Calculated properties

formula	symmetry	system	functional	remark	theoretical band gap [eV]	measured
ZnNi3Fe2O8	R-3m, no. 166	-	r2SCAN meta-GGA	-	0.00	-
TaCoGa8	Pm-3m, no. 221	-	r2SCAN meta-GGA	-	0.00	-
InO(OH)	P213, no. 198	-	r2SCAN meta-GGA	-	2.37	InO(OH) (phase not stated): band gap 3.7 eV
U4As3	I-43d, no. 220	-	DFT (PBE)	-	0.00	-
vacancy-ordered double perovskite Cs2TeBr6	Fm-3m, no. 225	-	HSE06 hybrid DFT	-	2.65	optical gap 2.2 eV (optical)
SrDyV2O6	P-1, no. 2	-	r²SCAN+U	4f levels left out	0.61	-
Sc2NiPt	Fm-3m	-	r2SCAN meta-GGA	-	0.00	-
LiFeP	P4/nmm, no. 129	-	HSE06 hybrid DFT	-	0.41	-
Rb2S3	Cmc21, no. 36	-	HSE06 hybrid DFT	-	2.39	-
W2Te3Se	Pmn21	no spin	r²SCAN+rVV10	-	0.00	-
zinc-blende AlP	F-43m, no. 216	-	r²SCANh	-	2.40	band gap 2.52 eV (0 K, indirect)
K2SnSe3	P-1, no. 2	-	HSE06 hybrid DFT	-	2.68	-
Rb3BiBr6	P21/c, no. 14	-	DFT (PBE)	-	3.58	-
Li2ZnGeS4	I-4, no. 82	-	HSE06 hybrid DFT	-	3.90	Li2ZnGeS4 (β, monoclinic, Pc): band gap 3.49 eV
CsSbO2	C2/c	-	HSE06 hybrid DFT	-	3.46	-
In3SbSeS2	P3m1, no. 156	start: HSE06	GW (G0W0@HSE06)	-	0.38	-
Ca2GeSiN4	I-4, no. 82	-	r²SCANh	-	5.08	-
Hg3Au2S4	Pban	-	HSE06 hybrid DFT	-	2.42	-
Hg3TeI4	R3m, no. 160	-	DFT (PBE)	-	1.52	-
FeS	I-4m2, no. 119	-	r2SCAN meta-GGA	-	0.35	FeS (P-62c): band gap 0.1 eV (p-type)
NaNi2Te3	R-3m, no. 166	-	r2SCAN meta-GGA	-	0.07	-
K2CuTaSe4	Fddd, no. 70	-	HSE06 hybrid DFT	-	2.88	-
CuSiB6S2	C2/m, no. 12	-	r²SCAN+rVV10	-	0.48	-
TaRe	Fd-3m, no. 227	-	DFT (PBE)	-	0.00	-